Simulation summary

| Crystal | Space group | Method | Mean atomic volume [Å^3/atom] | measured |
|---|---|---|---|---|
| WAlO4 | P-3m1 | GGA-PBEsol | 15 | WAlO4 (C2/m): volume 9.78 Å³/atom (diffraction) |
| Hf6CO2 | P-31m | GGA-PBEsol | 15 | - |
| GaRbF<sub>3</sub> | P-1, No. 2 | PET-MAD-S 1.6 (machine-learned potential) | 19 | - |
| NbWSe4 | Pmma | rVV10 | 22 | - |
| Ta4Nb4Cr12Co3Ni | C2/m | GGA-PBEsol | 13 | - |
| Sn<sub>3</sub>Ti<sub>6</sub>ZrSi | R3m, No. 160 | r2SCAN meta-GGA | 18 | - |
| AlIrSrBa | Cm, No. 8 | GGA-PBEsol | 34 | - |
| Mo2CSi | P-6m2 | r2SCAN meta-GGA | 12 | - |
| GaAlSe<sub>3</sub> | Cc, No. 9 | HSE06 hybrid DFT | 28 | - |
| TlNa<sub>2</sub>As | P2<sub>1</sub>/m, No. 11 | HSE06 hybrid DFT | 27 | - |
| Y3NiZn2Al3 | P-62m | GGA-PBEsol | 19 | - |
| Rb | I4/mmm | r²SCAN+SOC | 95 | Rb (Im-3m): volume 87.10 Å³/atom (5 K, diffraction) |
| Ni<sub>2</sub>Mo | P6/mmm, No. 191 | r²SCAN+rVV10 | 12 | - |
| NiFe<sub>2</sub>Mn | I4/mmm, No. 139 | PET-OMat-S (machine-learned potential) | 11 | - |
| ordered PdSe<sub>0.5</sub>Te<sub>1.25</sub>S<sub>0.25</sub> | P1, No. 1 | rVV10 | 24 | - |
| Nb<sub>2</sub>CuSb<sub>3</sub> | P-4m2, No. 115 | GGA-PBEsol | 19 | - |